Simulation summary

Ca1 P1 Sb1 Zn2 (P3m1, no. 156) / PET-MAD-S 1.6 (machine-learned potential) / V/N 22.1 Å³/atom
Fe1 Mn2 Ni9 (Cmmm, no. 65) / MACE-MPA-0 (machine-learned potential) / V/N 11.3 Å³/atom
Ba1 O6 Sr1 Ti2 (P4/mmm, no. 123), 1.5 GPa / rigid-ion Morse (force field) / V/N 12.3 Å³/atom
Fe2 Ho1 Sn2 (I4/mmm, no. 139) / PBEsol / V/N 19.7 Å³/atom
pyrite-type IrO2, biaxially strained by +1% in the (111) plane / PET-OMat-S (machine-learned potential) / V/N 10.1 Å³/atom [observed: unstrained IrO2 (P42/mnm): volume 10.68 Å³/atom (diffraction)]
B2 CuPd (Pm-3m) / WC / V/N 13.0 Å³/atom [observed: volume 13.34 Å³/atom (diffraction)]
Ga2AsP (Cm), -1% uniaxial strain along [001] / GFN1-xTB (tight binding) / V/N 23.0 Å³/atom
In4 S1 Se2 Te1 (P3m1, no. 156) / MACE-MPA-0+D3(BJ) (machine-learned potential) / V/N 30.5 Å³/atom
C1 Si1 Ta1 Ti1 (R3m, no. 160), 3 GPa / PBE / V/N 13.4 Å³/atom
ordered NiGe0.25Si0.75 (R3, no. 146), biaxially strained by -2% in the (0001) plane / PET-OMat-S (machine-learned potential) / V/N 11.7 Å³/atom
SnCSi6 (P-42m), +0.75% uniaxial strain along [001] / PBE / V/N 19.1 Å³/atom
ordered AlP0.25As0.75 (Cm, no. 8), Cm atomic arrangement with 42% mixed pairs / PBE / V/N 22.8 Å³/atom